At the DFT-r2SCAN level, Cd₂Ge₂As₃P (No. 5) shows a shear modulus G of 33 GPa and an elastic modulus (E) of 84 GPa. At the r2SCAN+rVV10 level, K₂Ag₂SnSe₄ (No. 13) shows a shear modulus G of 11 GPa and an elastic modulus (E) of 30 GPa. According to r2SCAN+rVV10, Pd₄SnSi (No. 26) has a shear modulus G of 34 GPa and an elastic modulus (E) of 95 GPa. At the r2SCAN+rVV10 level, In₂TeS₄ (No. 87) shows a shear modulus G of 18 GPa and an elastic modulus (E) of 45 GPa. According to DFT-PBEsol, Heusler MgNi₂In (No. 225) has a shear modulus G of 44 GPa and an elastic modulus (E) of 118 GPa. At the DFT-r2SCAN level, chalcopyrite CuAlS₂ (No. 122) shows a shear modulus G of 39 GPa and an elastic modulus (E) of 101 GPa. According to DFT-r2SCAN, Sc₂ZnN (No. 63) has a shear modulus G of 57 GPa and an elastic modulus (E) of 147 GPa. According to DFT-r2SCAN, MgFeIr (Imma) has a shear modulus G of 68 GPa and an elastic modulus (E) of 178 GPa. According to r2SCAN+rVV10, Be2PN3 (Cmc21) has a shear modulus G of 195 GPa and an elastic modulus (E) of 459 GPa. At the DFT-PBEsol level, Sr2Co4GaSi3 (P4mm) shows a shear modulus G of 63 GPa and an elastic modulus (E) of 151 GPa. According to DFT-r2SCAN, ZnIn₂SnO₆ (No. 146) has a shear modulus G of 69 GPa and an elastic modulus (E) of 184 GPa. According to DFT-r2SCAN, Nb2SiC (P63/mmc) has a shear modulus G of 118 GPa and an elastic modulus (E) of 299 GPa. At the r2SCAN+U level, Ce₄Mn₄O₁₁ (No. 6) shows a shear modulus G of 57 GPa and an elastic modulus (E) of 149 GPa. According to r2SCAN+rVV10, romarchite (SnO) has a shear modulus G of 30 GPa and an elastic modulus (E) of 74 GPa. At the DFT-r2SCAN level, NiRu₃Ga₄ (No. 47) shows a shear modulus G of 100 GPa and an elastic modulus (E) of 259 GPa. According to r2SCAN+rVV10, CuAlTeS (Cc) has a shear modulus G of 32 GPa and an elastic modulus (E) of 84 GPa. At the DFT-r2SCAN level, FeAl6 (Cmcm) shows a shear modulus G of 67 GPa and an elastic modulus (E) of 170 GPa. At the DFT-r2SCAN level, MnSc₂O₄ (No. 227) shows a shear modulus G of 68 GPa and an elastic modulus (E) of 179 GPa. At the DFT-r2SCAN level, Zr4TaAl3 (I4/mcm) shows a shear modulus G of 59 GPa and an elastic modulus (E) of 151 GPa. At the r2SCAN+U level, Li₅Ni₅Sn₂O₁₂ (No. 5) shows a shear modulus G of 83 GPa and an elastic modulus (E) of 209 GPa. According to r2SCAN+rVV10, W2TeS3 (P3m1) has a shear modulus G of 41 GPa and an elastic modulus (E) of 100 GPa. According to r2SCAN+rVV10, Pb₄Ti₂Sb₂O₁₃ (No. 1) has a shear modulus G of 78 GPa and an elastic modulus (E) of 196 GPa. According to DFT-r2SCAN, CaGe (No. 63) has a shear modulus G of 38 GPa and an elastic modulus (E) of 91 GPa. According to r2SCAN+rVV10, CsHgTe (Immm) has a shear modulus G of 10 GPa and an elastic modulus (E) of 25 GPa. At the DFT-r2SCAN level, MnSc₂Se₂S₂ (No. 8) shows a shear modulus G of 34 GPa and an elastic modulus (E) of 86 GPa. According to DFT-r2SCAN, GdNi₂P₂ (No. 139) has a shear modulus G of 91 GPa and an elastic modulus (E) of 228 GPa. At the r2SCAN+U level, perovskite RbVF₃ shows a shear modulus G of 41 GPa and an elastic modulus (E) of 104 GPa. Measurements on NaMgF3 (Pnma) find a shear modulus of 46.7 GPa (single crystal, Brillouin spectroscopy). According to r2SCAN+rVV10, NaMgF3 (Pm-3m) has a shear modulus G of 50 GPa and an elastic modulus (E) of 124 GPa. At the DFT-r2SCAN level, Ti₂VPt₅ (No. 123) shows a shear modulus G of 104 GPa and an elastic modulus (E) of 269 GPa. According to DFT-r2SCAN, W₂Si (No. 70) has a shear modulus G of 162 GPa and an elastic modulus (E) of 413 GPa. At the DFT-r2SCAN level, BaP₈ (No. 2) shows a shear modulus G of 29 GPa and an elastic modulus (E) of 70 GPa. At the DFT-r2SCAN level, τ-Co₂₀Al₃B₆ shows a shear modulus G of 109 GPa and an elastic modulus (E) of 280 GPa.